Calculations on monoclinic Ce2YRu2 in C2/c with r2SCAN yield a principal EFG component V_zz at the Y site of 6.31 ×10²¹ V/m², an yttrium electric field gradient (EFG) asymmetry parameter of 0.21, a principal EFG component V_zz at the Ru site of 15.3 ×10²¹ V/m², a ruthenium electric field gradient (EFG) asymmetry parameter of 0.84, a magnitude of e²qQ/h at the Ru site of 170 MHz and a frequency of the uppermost Ru NQR line of 46.1 MHz.

Calculations on cubic Li2PtAl in F-43m with r2SCAN yield a 5d orbital population per Pt atom (occupied states) of 9.2, a centroid of the occupied Pt 5d PDOS (E_F = 0) of -3.62 eV, a 3p orbital population per Al atom (occupied states) of 2.5 and a centroid of the occupied Al 3p PDOS (E_F = 0) of -2.95 eV.

Calculations on cubic CaCu3Sn4O12 in Im-3 with r2SCAN yield a bulk/shear modulus ratio of 2.11, a longitudinal speed of sound of 7.05 km/s, a transverse wave speed c_T of 3.80 km/s, an average sound velocity of 4.24 km/s, a Debye characteristic temperature of 564 K and a κ_ph,min of 1.6 W/(m·K).

Calculations on orthorhombic La2AlSi2 in Pbam with r2SCAN yield a principal EFG component V_zz at the Al site of -1.65 ×10²¹ V/m², an aluminum electric field gradient (EFG) asymmetry parameter of 0.69, a magnitude of e²qQ/h at the Al site of 5.84 MHz and a frequency of the uppermost Al NQR line of 1.63 MHz.

Calculations on monoclinic Fe2Rh6Ir in C2/m with r2SCAN yield a calculated band gap E_g of 0.0 eV.

With r2SCAN, we obtain for alpha-germanium a bandgap pressure coefficient α_P of 135 meV/GPa, a calculated ∂E_g/∂(ln V) of -9.72 eV, a calculated rate of change of the minimum vertical gap with the natural logarithm of volume of -9.72 eV and an inverse volume compressibility of 71.8 GPa. Experimentally, it has a pressure slope of the gap of 50 meV/GPa (indirect) and a bulk modulus of 77 GPa (diamond cubic).

Calculations on tetragonal CaIr2GaP in P4/nmm with r2SCAN yield a V/N of 17 Å^3/atom.

With r2SCAN+U, we obtain for Al2CrO5 in Cmcm an electron DOS effective mass of 11 m_0, a conduction band effective density of states N_c at 300 K of 8.7e+20 per cm³, an energy offset of the next same-spin conduction band of 0.00 eV, an effective mass of holes of 3.0 m_0, a m_h* (DOS) of 3.3 m_0 and a valence band effective density of states N_v at 300 K of 1.5e+20 per cm³.

Calculations on tetragonal Sr2La2CuTi3O12 in P4/mmm with r2SCAN+U yield a principal EFG component V_zz at the Sr site of 2.10 ×10²¹ V/m², a strontium electric field gradient (EFG) asymmetry parameter of 0.00, a magnitude of e²qQ/h at the Sr site of 15.5 MHz, a frequency of the uppermost Sr NQR line of 2.58 MHz, a principal EFG component V_zz at the La site of 1.95 ×10²¹ V/m² and a lanthanum electric field gradient (EFG) asymmetry parameter of 0.00.

Calculations on rhombohedral Rb2ZnSnBr6 in R-3 with r2SCAN+rVV10 yield a m* of holes parallel to the (001) plane of 0.67 m_0 and an effective hole mass along the crystallographic c axis of 0.70 m_0.

Calculations on cubic Ba2NF in Fd-3m with r2SCAN yield a shortest Ba–N bond length of 2.76 Å and a shortest Ba–F bond length of 2.92 Å.

Calculations on Yb2Mn2O7 in Fd-3m with r2SCAN+U yield an Yb atomic magnetic moment μ(Yb) of 0.92 μ_B and a Mn atomic magnetic moment μ(Mn) of 2.69 μ_B.

With r2SCAN, we obtain for orthorhombic Ra2HgF8 in Immm a V/N of 16 Å^3/atom.

With r2SCAN+rVV10 shifted to the HSE06 gap, we obtain for triclinic UI2Br4 in P-1 a calculated blueshift of the absorption onset from the bandgap of 0.31 eV, a photon energy hν at the 10 per micron onset of direct absorption of 2.14 eV and an ideal solar cell efficiency η (thickness L = 0.5 μm, direct absorption) of 21.0 %.

Calculations on monoclinic germanium dioxide in C2/c with r2SCAN yield a 4s orbital population per Ge atom (occupied states) of 0.5, an occupied Ge 4s band center relative to the valence band maximum of -7.35 eV, a 4p orbital population per Ge atom (occupied states) of 0.9, an occupied Ge 4p band center relative to the valence band maximum of -3.81 eV, a 2p orbital population per O atom (occupied states) of 5.0 and an occupied O 2p band center relative to the valence band maximum of -1.91 eV.

Calculations on K5RhO4 in Pmmn with r2SCAN yield a ΔH_f of -1.2 eV atom⁻¹.

With r2SCAN, we obtain for Zr2MnRh in Fm-3m an average QTAIM atomic volume of Zr of 14.9 Å³, an average QTAIM atomic volume of Mn of 17.9 Å³ and an average QTAIM atomic volume of Rh of 24.1 Å³.

Calculations on trigonal AgMnPuO6 in P-31c with r2SCAN+U yield a fully spin-polarised energy range at the top of the valence band of 0.45 eV and an E_CBM(opposite spin) − E_CBM of 0.55 eV.

With HSE06, we obtain for Tl4GeS4 in Cc a calculated band gap E_g of 2.3 eV. Experimentally, Tl4GeS4 (phase not stated) has a band gap of 2.1 eV.

With r2SCAN+rVV10, we obtain for rhombohedral CsNaGa2Cl8 in R-3 an average QTAIM atomic volume of Cs of 36.8 Å³, an average QTAIM atomic volume of Na of 9.3 Å³, an average QTAIM atomic volume of Ga of 10.9 Å³ and an average QTAIM atomic volume of Cl of 32.7 Å³.

With r2SCAN+rVV10, we obtain for monoclinic C6H6CoN8O4 in C2/c a shear modulus of elasticity of 16.6 GPa, a Young's modulus of 42.1 GPa, a lateral contraction ratio ν of 0.27, a ρ_calc of 2.17 g/cm3, an inverse volume compressibility of 25.3 GPa and a universal elastic anisotropy (A_U) of 2.0.

With HSE06, we obtain for rhombohedral Rb2HfW3O12 in R-3m a calculated band gap E_g of 4.0 eV.

Calculations on monoclinic NaBa2Fe2N3 in C2/c with r2SCAN yield an effective mass m_n* for electrons 21° away from [10−1] of 1.1 m_0, an effective electron mass in the b direction of 3.1 m_0 and an electron effective mass at 22° from the normal to the bc plane of 6.3 m_0.

Calculations on monoclinic TlSr2TaO6 in P21/c with r2SCAN shifted to the HSE06 gap yield a photon energy hν at the 1 per micron onset of direct absorption of 4.26 eV, a calculated blueshift of the absorption onset from the bandgap of 0.50 eV, a photon energy hν at the 10 per micron onset of direct absorption of 4.63 eV, a direct absorption coefficient at 589 nm of 0.00 per μm and an ideal solar cell efficiency η (thickness L = 0.5 μm, direct absorption) of 0.0 %.

Calculations on hexagonal Ba3(BO3)As in P63/mmc with r2SCAN shifted to the HSE06 gap yield a n_o(589 nm) of 2.42 and a refractive index along the c axis at 589 nm of 2.43.

With r2SCAN, we obtain for BaSr2CaCu in P4/mmm a CIE L* of 84, an a* value of -9, a yellowness (b*) of 17 and a C* of 19.

Calculations on cubic Cs3Cd4F12 in Im-3m with r2SCAN yield a ΔH_f of -2.5 eV atom⁻¹.

With r2SCAN+U, we obtain for trigonal BaSrNiF6 in P-31c a m_e* of 30.00 m_0.

Calculations on monoclinic CsCoScCl6 in C2 with r2SCAN+U+rVV10 shifted to the HSE06 gap yield a n_∞ of 1.70, an electronic contribution to the dielectric constant of 2.88, an index of refraction n for 589 nm light of 1.73, an optical anisotropy Δn in the long-wavelength limit of 0.012, an optical anisotropy Δn (589 nm) of 0.015 and a constringence of 33.

With r2SCAN + SOC, we obtain for monoclinic CsScP2Se2S5 in C2 a spin splitting of the valence band of 0.00 meV, a valence-band spin-splitting constant of 0.05 eV Å and a conduction-band spin splitting of 0.00 meV.

Calculations on triclinic BaGa2SiS6 in P1 with r2SCAN yield an electron DOS effective mass of 0.54 m_0, a conduction band effective density of states N_c at 300 K of 1e+19 per cm³, a gap to the next-higher conduction band of 0.39 eV, an effective mass of holes of 2.1 m_0, a m_h* (DOS) of 4.4 m_0 and a valence band effective density of states N_v at 300 K of 2.3e+20 per cm³.

With r2SCAN+rVV10, we obtain for SrSb2 in Cmm2 a 5s orbital population per Sb atom (occupied states) of 1.8, a centroid of the occupied Sb 5s PDOS (E_F = 0) of -9.39 eV, a 5p orbital population per Sb atom (occupied states) of 3.8 and a centroid of the occupied Sb 5p PDOS (E_F = 0) of -2.74 eV.